We ran PBEsol on Cd₂SiGeP₃As (P1, #1) (remark: doubtful) and found that its mean electronic relative permittivity is 12.76 and its long-wavelength refractive index (mean over directions) is 3.571.
When Cu₄MoW₃O₁₄ (P1, #1) is calculated with PBEsol (remark: doubtful), the mean electronic relative permittivity is 10.77 and the long-wavelength refractive index (mean over directions) is 3.281.
We ran r²SCAN on In3Bi3Te5Se (Cm) (remark: doubtful) and found that its mean electronic relative permittivity is 22.47 and its long-wavelength refractive index (mean over directions) is 4.741.
When Li₄SO₃H₄ (Pm, #6) is calculated with AK13, the mean electronic relative permittivity is 2.337 and the long-wavelength refractive index (mean over directions) is 1.529.
We ran PBEsol on Zn₂TeSe (Pmc2₁, #26) (remark: doubtful) and found that its mean electronic relative permittivity is 8.162 and its long-wavelength refractive index (mean over directions) is 2.857.
When GaAl₃BAs₅ (Imm2, #44) is calculated with PBEsol (remark: doubtful), the mean electronic relative permittivity is 11.48 and the long-wavelength refractive index (mean over directions) is 3.388.
When CsRb3Br4F4 (Amm2) is calculated with PBEsol, the mean electronic relative permittivity is 2.892 and the long-wavelength refractive index (mean over directions) is 1.701.
We ran PBEsol on Lu₃Te₂SeH₃ (R32, #155) and found that its mean electronic relative permittivity is 11.16 and its long-wavelength refractive index (mean over directions) is 3.341.
When Rb2AuBi (Cmcm) is calculated with r2SCAN+D3(BJ)-ATM (remark: doubtful), the mean electronic relative permittivity is 7.354 and the long-wavelength refractive index (mean over directions) is 2.712.
We ran PBEsol on Cu₂ZnSiS₂Se₂ (C2, #5) (remark: doubtful) and found that its mean electronic relative permittivity is 8.853 and its long-wavelength refractive index (mean over directions) is 2.975.
We ran PBEsol on LiSrP (Pnma, #62) (remark: doubtful) and found that its mean electronic relative permittivity is 8.411 and its long-wavelength refractive index (mean over directions) is 2.900.
We ran PBEsol on SrSiV₂O₈ (P3̄, #147) and found that its mean electronic relative permittivity is 3.853, its long-wavelength refractive index (mean over directions) is 1.963 and its birefringence (extraordinary less ordinary index) is -0.101.
We ran EV93 on Cd₆Se₄TeS (C222, #21) (remark: doubtful) and found that its mean electronic relative permittivity is 6.340 and its long-wavelength refractive index (mean over directions) is 2.518.
When Cs₂SnBr₂Cl₂I₂ (Fmmm, #69) is calculated with PBEsol (remark: doubtful), the mean electronic relative permittivity is 3.843 and the long-wavelength refractive index (mean over directions) is 1.960.
We ran PBEsol on MgPtO₃ (R3c, #161) (remark: doubtful) and found that its mean electronic relative permittivity is 9.348 and its long-wavelength refractive index (mean over directions) is 3.057.
When CsRbAuP (Ama2, #40) is calculated with PBEsol (remark: doubtful), the mean electronic relative permittivity is 7.148 and the long-wavelength refractive index (mean over directions) is 2.674.
We ran PBEsol on Cs₂CaZn₂Se₂S₂ (C2/m, #12) and found that its mean electronic relative permittivity is 5.072 and its long-wavelength refractive index (mean over directions) is 2.252.
We ran PBEsol on CuInCl₄ (I4̄, #82) (remark: doubtful) and found that its mean electronic relative permittivity is 3.688 and its long-wavelength refractive index (mean over directions) is 1.920.
We ran PBEsol on AgZn₂AlS₄ (I4̄2m, #121) and found that its mean electronic relative permittivity is 6.154 and its long-wavelength refractive index (mean over directions) is 2.481.
We ran PBEsol on ThPbBr₆ (P3̄1c, #163) and found that its mean electronic relative permittivity is 4.431, its long-wavelength refractive index (mean over directions) is 2.105 and its birefringence (extraordinary less ordinary index) is 0.046.
We ran PBEsol on CsLiCu₂Br₄ (I222, #23) and found that its mean electronic relative permittivity is 3.345 and its long-wavelength refractive index (mean over directions) is 1.829.
Experimentally, LaScO3 (Pnma) has a refractive index of 2.15 (film, ellipsometry at 400 nm). We ran LDA on LaScO₃ (P6̄m2, #187) and found that its mean electronic relative permittivity is 4.018 and its long-wavelength refractive index (mean over directions) is 2.005.
Experimentally, RbBe2F5 (phase not stated) has a refractive index of 1.332 (mean index). We ran PBEsol on RbBe2F5 (C2) and found that its mean electronic relative permittivity is 1.883 and its long-wavelength refractive index (mean over directions) is 1.372.
When NaLiWO₄ (R3, #146) is calculated with r²SCAN, the mean electronic relative permittivity is 2.466, the long-wavelength refractive index (mean over directions) is 1.570 and the birefringence (extraordinary less ordinary index) is 0.004.